Simulation summary

MACE-MPA-0 (machine-learned potential) run on LaAlO3 (Imma) finished: atomic volume = 11 Å^3/atom [experiment: LaAlO3 (Pm-3m): volume = 11.08 Å³/atom (diffraction)]
PET-MAD-S 1.6 (machine-learned potential) run on TiTa₆W (Pm-3) finished: atomic volume = 18 Å^3/atom
hybrid DFT (HSE06) run on Tl₅Br₄I (C2/m) finished: atomic volume = 40 Å^3/atom
PET-OMat-S (machine-learned potential) run on YPt2Ni3 (P6/mmm) finished: atomic volume = 16 Å^3/atom
DFT (r2SCAN) run on Ni₆AuAg₃InSn (P3m1) finished: atomic volume = 16 Å^3/atom
r2SCAN+SOC run on BaRh₂Zn (R-3m) finished: atomic volume = 24 Å^3/atom
DFT (r2SCAN) run on tetragonal SiS₂ finished: atomic volume = 22 Å^3/atom [experiment: volume = 21.34 Å³/atom (diffraction)]
rVV10 run on Hf3ZrCl8 (Cm) finished: atomic volume = 22 Å^3/atom
DFT (PBEsol) run on AlBNP (P3m1) finished: atomic volume = 11 Å^3/atom
DFT (r2SCAN) run on AuSn (Pnma) finished: atomic volume = 22 Å^3/atom [experiment: AuSn (P63/mmc): volume = 22.35 Å³/atom (diffraction)]
DFT (PBEsol) run on BaAu₂SnS₄ (I222) finished: atomic volume = 25 Å^3/atom
DFT (r2SCAN) run on CdHg₂S₃ (Cc) finished: atomic volume = 26 Å^3/atom
hybrid DFT (HSE06) run on CsRbAg₂SSe (Pm) finished: atomic volume = 38 Å^3/atom
DFT (PBEsol) run on NaAgF₂ (R-3m) finished: atomic volume = 15 Å^3/atom
r2SCAN+rVV10+SOC run on Hf₂InAl (P4/mmm) finished: atomic volume = 20 Å^3/atom
DFT (PBEsol) run on Ti2AlO5 (Cmcm) finished: atomic volume = 11 Å^3/atom
DFT (r2SCAN) run on Sr₂IrCd₂ (C2/m) finished: atomic volume = 28 Å^3/atom
PET-MAD-S 1.6 (machine-learned potential) run on Ca2Au2Zn (P4/mbm) finished: atomic volume = 23 Å^3/atom
SevenNet-l3i5 (machine-learned potential) run on FeAsSe (P21/c) finished: atomic volume = 16 Å^3/atom
SG4 run on PbSn2HgTe4 (Pmmm) finished: atomic volume = 30 Å^3/atom
DFT (PBEsol) run on NbPd (P4/mmm) finished: atomic volume = 16 Å^3/atom
r2SCAN+D3(BJ) run on Y₂PdAs₂ (P6₃mc) finished: atomic volume = 22 Å^3/atom
HSE06+D3 run on Y6C3BrCl5 (Cm) finished: atomic volume = 22 Å^3/atom
DFT (PBEsol) run on VW₄Si₁₀ (Fmmm) finished: atomic volume = 13 Å^3/atom